Calculated properties

Within PBE, Ag$_{2}$PdSn (space group Pmm2) is found to have a mean atomic volume of 18.2 A^3/atom.
Within PBE, Pb$_{3}$ZrTi$_{2}$O$_{9}$ (space group Cmm2) (shear strain of +6.75% between the [010] and [100] directions) is found to have a strain energy per atom of 10.82 meV per atom and a shear stress τ of 3.583 GPa.
Hf$_{2}$Al$_{3}$C$_{4}$ (space group P6$_{3}$/mmc) (shear strain of +1.8% between the [0001] and [1-100] directions) was studied in r²SCAN, where its mean NN distance equals 2.091 angstrom, its minimum first-shell distance around Al equals 1.919 angstrom and its longest Al–X distance (X = first-shell neighbor) equals 2.050 angstrom.
HgZn3Se4 (space group Cm) (on the lattice of HgZn3S4) was studied in HSE06@PBE (remark: doubtful: the cells may differ in a second way, such as a distortion that only some of them made, so their differences needn't come from the stated change), where its calculated energy band gap equals 2.02 eV.
Ga$_{5}$InN$_{6}$ (space group P2/m) (with the lattice vectors of Sc$_{5}$InN$_{6}$) was studied in r²SCAN, where its calculated energy band gap equals 0.33 eV.
SiO2 (space group P213) (+2.4% uniaxial strain along [110]) was studied in PBEsol, where its conduction-band effective mass equals 0.56 m_0. Experiment gives SiO2 (amorphous) an electron mass of 0.5 m_e (film, tunnelling effective mass, thermally grown thin oxide, Fowler-Nordheim tunnelling).
Within MACE-MPA-0 (machine-learned potential), zinc-blende GaSb (space group F-43m) (+2% uniaxial strain along [001]) is found to have a strain energy per atom of 1.555 meV per atom and a σ (uniaxial, tension positive) of 0.856 GPa.
Within PBEsol, HfZrTi2Si4 (space group Pmmm) is found to have a formation energy from the elements of -0.57 eV atom⁻¹.
PbCdTe$_{2}$ (space group P4/mmm) (at a pressure of 1.5 GPa) was studied in SCAN, where its mean atomic volume equals 29.9 A^3/atom.
wurtzite BN (+1% equibiaxial strain in (10-10)) was studied in HSE06, where its calculated direct gap E$_{g}$,dir equals 9.797 eV. Experiment gives BN (hexagonal (layered), P63/mmc) a smallest direct gap of 6.42 eV (film, 300 K, photocurrent excitation spectroscopy).
Within PBE, GdAlO$_{3}$ (space group R-3c) (+3% axial strain along [1-100] at fixed cross-section) is found to have a maximum local spin moment of 6.780 μ_B. Measurements on unstrained GdAlO3 (Pnma) find an ordered moment of 6.1 μB (for Gd, below 0.83 of the Néel temperature, neutron diffraction).
Within r²SCAN, WNbCo$_{6}$ (space group P4/mmm) (+1.2% equibiaxial strain in (001)) is found to have an electronic DOS in a window of about ±0.2 eV centered on the Fermi energy of 0.886 states/eV per atom, a strain energy per atom of 4.344 meV per atom and an average in-plane stress (tensile positive) of 5.137 GPa.
Within PBE, Ti3Ag (space group Pm-3m) (-1% biaxial strain in the (001) plane) is found to have a mass density of 6.112 g/cc, a mean NN distance of 2.868 angstrom, a minimum first-shell distance around Ag of 2.868 angstrom, a longest Ag–X distance (X = first-shell neighbor) of 2.902 angstrom and a strain along the (001) plane normal of 1.323 %.
Fe$_{4}$CoNi (space group Pm) was studied in r²SCAN (remark: doubtful: it includes the strain energy of another functional's geometry), where its formation energy from the elements equals -0.05 eV atom⁻¹.
Within LAK, NaLiZr4O8 (space group F-43m) (remark: doubtful: it includes the strain energy of another functional's geometry) is found to have a formation energy from the elements of -3.19 eV atom⁻¹.
Within PBEsol, a free-standing 2D crystal of Sb$_{2}$SeTe$_{2}$ (strained +1.5% along both in-plane axes) (remark: doubtful) is found to have an E$_{vac}$ − E$_{VBM}$ of 5.03 eV.